Computed values

| crystal | space group | case | functional | remark | volume [Å³/atom] | measured |
|---|---|---|---|---|---|---|
| Ga₂TiCd | P4/mmm | - | r²SCAN | - | 16.7 | - |
| Ti₂PbBaO₆ | P4mm | 2/2 SL | r²SCAN | - | 12.7 | - |
| MoVTi₈ | P4/m | 1/1 SL | GGA-PBEsol | - | 16.0 | - |
| VGd₂AsO₈ | Pmma | 2/2 SL | r²SCAN | - | 13.7 | - |
| RuSi₂ | P4/mmm | - | rMS-RPBEl | - | 14.3 | - |
| La₂SeSF₂ | P2₁/m | 2/2 SL | HSE | - | 19.7 | - |
| ScLuCs₂Te₄ | R3̄m | 1/1 SL | r²SCAN | - | 37.3 | - |
| Ni₂FeV | P4/mmm | - | PET-OMat-S (machine-learned potential) | - | 11.3 | - |
| Zn₃GaTi₂ | R3̄m | - | PET-OMat-S (machine-learned potential) | - | 15.3 | - |
| PtPdTe₂ | P3̄m1 | 1/1 SL | r²SCAN | - | 21.9 | - |
| AlGaIn₂As₄ | Cm | - | PET-OMAD-S (machine-learned potential) | - | 25.5 | - |
| ScWFe | Imma | - | SevenNet-0 (machine-learned potential) | - | 16.7 | - |
| Al₃PtCo₂ | P4/mmm | - | GGA-PBEsol | - | 12.3 | - |
| MoCrCN | P3̄m1 | - | r²SCAN | - | 9.2 | - |
| Pt₂TaMg | P4/mmm | - | TPSS | - | 16.0 | - |
| AgAuIn4 | P-3m1 | 2 + 2 superlattice | PET-OMAD-S (machine-learned potential) | - | 22.2 | - |
| Mo2CoNi | Pmm2 | - | PET-OMat-S (machine-learned potential) | - | 13.0 | - |
| Cu₂Zr₈AsP | P422 | 1/1 SL | r²SCAN | - | 19.2 | - |
| GaCuZr | P6₃/mmc | - | r²SCAN | - | 16.5 | - |
| Pt₃Nb | I4/mmm | - | r²SCAN | - | 15.6 | Pt3Nb (P21/m): volume 15.35 Å³/atom (diffraction) |
| ZnSrPF | P4/nmm | - | GGA-PBEsol | - | 17.7 | volume 18.31 Å³/atom (diffraction) |
| MgNbCo2 | Fm-3m | - | DFT-LDA | - | 12.9 | - |
| holmium digallide (HoGa₂) | Fd3̄m | - | GGA-PBEsol | doubtful: the cells may be in different spin or electronic states, so their differences needn't come from the stated change | 18.7 | HoGa2 (P6/mmm): volume 20.51 Å³/atom (diffraction) |
| Pt2In3Ga | Pn-3m | - | r²SCAN | - | 20.9 | - |